orthorhombic ordered Ge₀.₈₇₅Si₀.₁₂₅ (Amm2, orthorhombic); GFN1-xTB (tight binding) (remark: without LO-TO splitting); top zone-centre optical mode: 310 cm⁻¹
AlSb, sheet, -0.75% uniaxial strain in its plane, at right angles to a shortest lattice vector; DFT (PBEsol); lowest Γ-point phonon frequency excluding acoustic modes (imaginary reported as negative): 52.28 cm⁻¹
cubic BN (F-43m, cubic), uniaxial strain ∥ [110]: +1.2%; GW (G0W0 from PBE); theoretical band-gap energy: 5.9 eV [lab value: unstrained BN (cubic, F-43m): band gap 6.4 eV]
CsCl-type ZnLa (Pm-3m, cubic); rSCAN; density of states N(E) averaged over approximately EF ± 0.2 eV: 1.008 states/eV per atom; mean Fermi velocity ⟨vF⟩: 4.079 10⁵ m/s
Ba2ScTaO6 (P4/mmm), P4/mmm order with 67% unlike pairs; SCAN (remark: doubtful); reciprocal of the direction-averaged inverse hole effective mass: 0.746 m_0
hexagonal NbSSe (P-6m2, hexagonal), +1.5% axial strain along [1-100] at fixed cross-section; PBE+D3(BJ); average nearest-neighbor distance: 2.532 angstrom; shortest S–neighbor distance in the first coordination shell: 2.480 angstrom; maximum distance from S to its first-shell neighbors: 2.489 angstrom
L12 ScGa3 (Pm-3m); PBEsol+SOC; density of states N(E) averaged over approximately EF ± 0.2 eV: 0.410 states/eV per atom
zinc-blende CdTe; DFT (PBE); reciprocal of the direction-averaged inverse hole effective mass: 0.139 m_0; GH: 13.81 GPa; Young's modulus (Voigt–Reuss–Hill average): 36.73 GPa; elastic stiffness coefficient c11: 47.13 GPa; elastic stiffness coefficient c12: 30.23 GPa [lab value: hole mass 0.66 m_e (zincblende, 77 K), shear modulus 13.9 GPa (polycrystal), Young's modulus 37 GPa (zincblende), C11 53.6 GPa (300 K), C12 37.4 GPa (single crystal, 300 K)]
K2LiVS4 (Fddd), +2% biaxial strain in the (001) plane; PBEsol+U; reciprocal of the direction-averaged inverse hole effective mass: 1.832 m_0
SnSe, two-dimensional crystal, strained +3% along both in-plane axes; DFT (PBE); E_strained − E_unstrained: 11.14 meV/atom; avg. in-plane σ2D (tension > 0): 1.106 N/m
tetragonal ordered Cd₀.₅Mg₀.₅Te (P-4m2, tetragonal); DFT (PBE); ΔHf: -0.7 eV atom⁻¹
InBBi2 (R3m), on the lattice of InBSb2; DFT-LDA; density of states N(E) averaged over approximately EF ± 0.2 eV: 0.236 states/eV per atom; mean Fermi velocity ⟨vF⟩: 5.297 10⁵ m/s
LiCa2GaO4 (P4/mmm); DFT (PBE); mass density: 3.720 g/cm³; average nearest-neighbor distance: 2.064 angstrom; cell parameter a: 3.901 angstrom; unit-cell edge length c: 6.477 angstrom; ⟨dNN⟩ (Ga site, 4-fold coordination): 1.951 angstrom
trigonal Al₂GaN₃ (P3m1, trigonal), +3% axial strain along [0001] at fixed cross-section; r2SCAN+D3(BJ) (remark: doubtful); reciprocal of the direction-averaged inverse hole effective mass: 0.569 m_0
beta-Fe₂PO₅, uniaxial strain ∥ [110]: +1%; DFT (PBEsol); density of states N(E) averaged over approximately EF ± 0.4 eV: 0.533 states/eV per atom; maximum local spin moment: 3.540 μ_B; E_strained − E_unstrained: 0.655 meV/atom; uniaxial stress σ (positive in tension): 1.831 GPa [lab value: unstrained Fe2PO5 (Pnma): ordered moment 4.22 μB (for Fe, the larger of two iron sites, at 12.1 K)]
tetragonal RuPb₂GeO₆ (I4/m, tetragonal); MACE-MPA-0 (machine-learned potential); atomic volume: 12 Å³ per atom
cubic Cr₂CoO₄ (F-43m, cubic), -2.25% (111) biaxial strain; DFT (PBE); atomic volume: 10 Å³ per atom [lab value: unstrained Cr2CoO4 (Fd-3m): volume 10.34 Å³/atom (diffraction)]
cubic Ni₄Lu₃YSb₄ (P-43m, cubic); r2SCAN+rVV10; theoretical min. direct gap: 0.325 eV
tetragonal ZrHf₂SiO₈ (I-4m2, tetragonal); vdW-DF-cx; theoretical band-gap energy: 4.3 eV
monoclinic Rb₆ClBr₅ (C2/m, monoclinic), -0.5% (100) biaxial strain; DFT (r2SCAN); cell parameter a: 11.64 angstrom; b-axis lattice constant: 8.156 angstrom; unit-cell edge length c: 9.108 angstrom; mass density: 3.837 g/cm³; average nearest-neighbor distance: 3.505 angstrom; shortest Rb–neighbor distance in the first coordination shell: 3.478 angstrom
trigonal GeBi₄Te₇ (P-3m1, trigonal), under 6 GPa; GFN1-xTB (tight binding); lowest Γ-point phonon frequency excluding acoustic modes (imaginary reported as negative): -147.2 cm⁻¹
hexagonal Ag₅Eu (P6/mmm, hexagonal), -0.5% (0001) biaxial strain; DFT (PBE); net magnetic moment μ: 1.2 μ_B/atom
orthorhombic MnGeO₄ (Cmmm, orthorhombic); DFT (PBE); theoretical band-gap energy: 0.5 eV
scheelite-type WPbO₄ (I4₁/a, tetragonal); DFT (PBEsol); atomic volume: 15 Å³ per atom [lab value: volume 14.99 Å³/atom (290 K, diffraction)]
rhombohedral VCrTa₃C₅ (R3m, rhombohedral); DFT (PBE); ΔHf: -0.4 eV atom⁻¹
rhombohedral ordered Hf₀.₂₅Zr₀.₇₅S₂ (R-3m, rhombohedral); SevenNet-0 (machine-learned potential); elastic stiffness coefficient c44: 43.49 GPa
Se (C2/m), at 1 GPa; DFT (PBE); mean Fermi velocity ⟨vF⟩: 5.722 10⁵ m/s
trigonal SnSi₅ (P3m1, trigonal); DFT (PBE); ΔHf: 0.1 eV atom⁻¹
monoclinic Si₁₁C (Cm, monoclinic); DFT (PBEsol); density of states N(E) averaged over approximately EF ± 0.4 eV: 0.091 states/eV per atom
orthorhombic Ti₂CaO₄ (Cmcm, orthorhombic), uniaxial strain ∥ [010]: +0.8%; DFT (PBE); maximum distance from Ti to its first-shell neighbors: 2.127 angstrom; average transverse strain: -0.242 %
SrRuO3 (Imma), at 5 GPa; DFT (PBEsol); atomic volume: 12 Å³ per atom [lab value: SrRuO3 (Pnma) at ambient pressure: volume 12.08 Å³/atom (diffraction)]
tetragonal AgInSe (P4/mmm, tetragonal); SevenNet-l3i5 (machine-learned potential); elastic stiffness coefficient c11: 44.11 GPa; elastic stiffness coefficient c12: 39.48 GPa; elastic stiffness coefficient c13: 3.94 GPa; elastic stiffness coefficient c33: 31.49 GPa; elastic stiffness coefficient c44: -3.66 GPa